When YScIn2N4 in Pmmm (+1% uniaxial strain along [001]) is calculated with PBEsol, the strain energy is 1.076 meV/atom and the σ_uniaxial (tensile > 0) is 2.891 GPa.
When vacancy-ordered double perovskite Rb2TiCl6 in Fm-3m, #225 is calculated with r²SCAN, the calculated energy gap is 2.48 eV.
We ran PBE on Pb2HfTiO6 in I4mm, #107 and found that its calculated energy gap is 2.32 eV.
We ran LDA on PdNi in R-3m, #166 and found that its net magnetic moment μ is 0.50 μB per atom.
When PbSiF6 in R-3 (+0.5% biaxial strain in the (10-10) plane) is calculated with PBEsol, the m_e* is 0.87 m_0.
In the lab, Au2Na (Fd-3m) shows a = 7.81 Å (Cu2Mg type (C15)). When C15 Au2Na is calculated with PBE, the volumetric mass density is 11.10 g/cm³, the mean nearest-neighbour (NN) spacing is 2.966 Å, the unit-cell parameter a is 7.932 Å and the ⟨d_NN⟩ (Na site, 16-fold coordination) is 3.325 Å.
Experiment gives InP (zinc blende (B3), F-43m) a highest zone-centre phonon of 306.9 cm⁻¹ (confocal micro-Raman). When wurtzite InP is calculated with PET-OMat-S (machine-learned potential) (remark: without LO-TO splitting), the ω_max(Γ) is 312 1/cm.
We ran PET-MAD-S 1.6+D3(BJ) (machine-learned potential) on SiBr4 in P21/c (-1.5% uniaxial strain along [001]) and found that its strain energy is 0.254 meV/atom and its σ_uniaxial (tensile > 0) is -0.166 GPa.
When Pt7Ag in Fm-3m, #225 is calculated with PET-OMat-S (machine-learned potential), the bulk elastic modulus is 224 GPa.
We ran r²SCAN on PdNiGaAg in Cm, #8 (remark: doubtful: it includes the strain energy of another functional's geometry) and found that its enthalpy of formation is -0.12 eV per atom.
When a sheet of NbS2 is calculated with PBEsol, the enthalpy of formation is -1.15 eV per atom.
Measurements on AgGaSe2 (I-42d) find a band gap of 1.8 eV (chalcopyrite, 298 K). We ran GLLB-SC on chalcopyrite AgGaSe2 and found that its calculated E_g^dir is 1.042 eV.
We ran LDA on CaHgOS in P6_3mc, #186 and found that its volume is 19.0 Å3/atom.
When MgZnO2 in R-3m (-2.4% biaxial strain in the (0001) plane) is calculated with PBEsol, the static dielectric constant is 14.3.
When In2GaAl3Sb6 in P3m1, #156 is calculated with PET-OMat-S (machine-learned potential), the Hill shear modulus is 23.26 GPa, the Young's modulus (Voigt–Reuss–Hill average) is 59.24 GPa, the elastic modulus C11 is 76.48 GPa, the elastic modulus C12 is 32.12 GPa, the elastic modulus C13 is 20.43 GPa and the elastic modulus C33 is 92.96 GPa.
When Tc2Al in I4/mmm, #139 ([001] axis strained uniaxially by -1.5%) is calculated with optB88-vdW, the volume is 14.3 Å3/atom.
We ran PBE on InAlPSb in R3m, #160 and found that its volume is 28.2 Å3/atom.
We ran r2SCAN+rVV10 on Ba2BiTaO6 in C2/m and found that its m_e* is 0.49 m_0.
When MgSiBi2 in P3m1, #156 is calculated with PBE (remark: doubtful: it includes the strain energy of another functional's geometry), the enthalpy of formation is 0.25 eV per atom.
When beta-K2SO4-type Ba2SiO4 is calculated with HSE06@PBE, the calculated energy gap is 6.64 eV.
We ran PBEsol on Ni6TlAlN2 in P4/mmm, #123 ((001)-plane biaxial strain: +2.25%) and found that its DOS near E_F (about ±0.2 eV) is 0.569 states/eV per atom, its strain energy is 10.14 meV/atom and its mean in-plane stress (negative in compression) is 6.546 GPa.
We ran PET-MAD-S 1.6 (machine-learned potential) on PbZrO3 in Amm2, #38 ((100)-plane biaxial strain: +3%) and found that its strain energy is 17.36 meV/atom and its mean in-plane stress (negative in compression) is 5.659 GPa.
When TiAl in P-6m2, #187 (+1.6% equibiaxial strain in (11-20), other strain components zero) is calculated with PET-OMat-S (machine-learned potential) (remark: without LO-TO splitting), the ω_max(Γ) is 321 1/cm.
When Sr2HfTiO6 in Amm2, #38 (under +3.6% shear between [001] and [100]) is calculated with PBE (remark: doubtful), the harmonic mean of the directional hole effective masses is 1.354 m_0.
Experimentally, Zn0.8Mg0.2O (alloy, Fm-3m) has a smallest direct gap of 4.73 eV (film, abstract says band gap). When MgZn4O5 in C2/m, #12 ([001] axis strained uniaxially by +2.25%) is calculated with LDA, the calculated E_g^dir is 1.665 eV.
We ran PW91 on Cd3In in Immm and found that its DOS near E_F (about ±0.2 eV) is 0.320 states/eV per atom and its mean magnitude of the group velocity on the Fermi surface is 12.34 10⁵ m/s.
We ran TPSS on Li6O2ClBr in P4/mmm, #123 (remark: doubtful) and found that its m_e* is 0.43 m_0.
When AgInCuSn in Pm (at 2 GPa) is calculated with PBE, the unit-cell parameter a is 5.693 Å, the cell parameter along the b axis is 4.207 Å, the length of lattice vector c is 6.839 Å, the volumetric mass density is 8.243 g/cm³, the mean nearest-neighbour (NN) spacing is 2.700 Å and the shortest Sn nearest-neighbour distance is 2.603 Å.
When CaSnZr2O6 in P4/mmm is calculated with PBEsol, the volume is 13.9 Å3/atom.
We ran MACE-MPA-0 (machine-learned potential) on rutile TiO2 in P4_2/mnm, #136 ([001] axis strained uniaxially by +2%) and found that its lowest ω_opt(Γ) (< 0 if imaginary) is -159.2 1/cm.
We ran HSE06@PBE on LaYAl2O6 in P4/mmm, #123 and found that its calculated E_g^dir is 5.355 eV.
When Sn3SiO8 in Immm, #71 is calculated with PBE, the unit-cell parameter a is 6.196 Å, the cell parameter along the b axis is 6.627 Å, the length of lattice vector c is 6.640 Å, the volumetric mass density is 6.239 g/cm³ and the mean nearest-neighbour (NN) spacing is 1.924 Å.